Simulation summary

Compound & Symmetry & System & Theory & Result & measured \\
\hline
rock salt TaC & Fm$\bar{3}$m, no. 225 & biaxial ε$_∥$ = +0.8%, (001) plane & PBEsol & volumetric mass density 14.45 g/cc; mean distance to the closest neighbouring atom 2.214 angstrom; minimum distance from C to its nearest neighbors 2.214 angstrom; longest C bond length in the first coordination shell 2.238 angstrom; strain perpendicular to the (001) plane -0.286 % & unstrained TaC (cubic, Fm-3m): density = 14.5 g/cm³ (293 K) \\
Hf$_2$TiSi$_3$ & P$\bar{3}$m1, no. 164 & - & PET-MAD-S 1.6 (machine-learned potential) & V/N 17.9 A^3/atom & - \\
antifluorite Rb2Te & Fm-3m & - & PET-OMAD-S (machine-learned potential) & longitudinal wave speed c$_L$ in a polycrystal 2.477 km/s; transverse elastic wave velocity in the polycrystal 1.339 km/s; Debye temperature from elastic constants 120.8 K & - \\
TiVGe$_2$ & P4/mmm, no. 123 & - & r2SCAN & e-ph resistivity at 300 K (I ∥ ab) 108.7 μΩ-cm; phonon-limited resistivity along the c axis at 300 K 69.03 μΩ-cm; λ$_e$-ph 0.882; mean free path l$_e$ of conduction electrons at 300 K 1.732 nm & - \\
RuIrAgCu & P3m1, no. 156 & - & PBE & V/N 14.6 A^3/atom & - \\
Nb$_2$TiC$_3$ & P$\bar{3}$m1, no. 164 & - & PBEsol & density of states within about 0.2 eV of the Fermi energy 0.326 states/eV per atom; isotropic shear modulus μ (Hill approximation) 213.6 GPa; isotropic Young's modulus in the Voigt–Reuss–Hill (VRH) scheme 518.4 GPa; stiffness matrix element C11 582.1 GPa; stiffness matrix element C12 148.2 GPa; stiffness matrix element C13 178.4 GPa & - \\
ZrTaNb2N4 & P-6m2 & - & PBEsol & V/N 10.7 A^3/atom & - \\
alpha-Mg & - & biaxial ε$_∥$ = +1%, (0001) plane & r2SCAN & calculated band gap E$_g$ 0.00 eV & unstrained Mg (P63/mmc): band gap = 0 eV (a metal, no gap) \\